Computed values

Crystal & Symmetry & System & Method & Remark & Result & observed \\
\hline
3R-NbSe2 & R3m & - & PBE+D3(BJ) & - & average volume per atom 21.0 Å3/atom & volume = 21.62 Å³/atom (diffraction) \\
GaAlNAs & P3m1 & - & DFT-PBE & - & theoretical density 4.503 g/cc; mean distance to the closest neighbouring atom 2.078 angstrom; cell parameter a 3.619 angstrom; lattice parameter c 6.034 angstrom; average of the 4 shortest interatomic distances from the As site 2.398 angstrom & - \\
alpha-Ti & P6₃/mmc & - & DFT-PBE & - & average volume per atom 17.5 Å3/atom & volume = 17.64 Å³/atom (diffraction) \\
bct Sn & I4/mmm & - & DFT-PBEsol & - & stiffness matrix element C13 52.02 GPa; stiffness matrix element C33 81.45 GPa; stiffness matrix element C44 13.25 GPa; Poisson's ratio (Voigt–Reuss–Hill average) 0.386; longitudinal acoustic velocity (polycrystalline average) 3.129 km/s; polycrystalline transverse sound velocity 1.349 km/s & Sn (I41/amd): longitudinal speed of sound = 3320 m/s (298 K, rolled); Sn (tetragonal, I41/amd): Poisson's ratio = 0.33 (298 K); Sn (β-Sn (white), I41/amd): transverse speed of sound = 1650 m/s (293 K) \\
NiPd & P3̄m1 & - & EAM (force field) & - & lowest q = 0 optical phonon frequency ν_opt (minus sign if imaginary) 65.44 cm⁻¹ & - \\
HfSe2 & - & sheet & HSE06@PBE & - & conduction band minimum below the vacuum level 4.58 eV & - \\
Ba₂ZrTiO₆ & Fm3̄m & - & DFT (LDA) & - & theoretical E_gap 2.36 eV & Ba2ZrTiO6 (alloy, Pm-3m): band gap = 3.3 eV (diffuse reflectance) \\
GaP & R3̄m & - & DFT-PBE & doubtful & average ε_∞ 12.61 & GaP (cubic, F-43m): electronic permittivity = 9 \\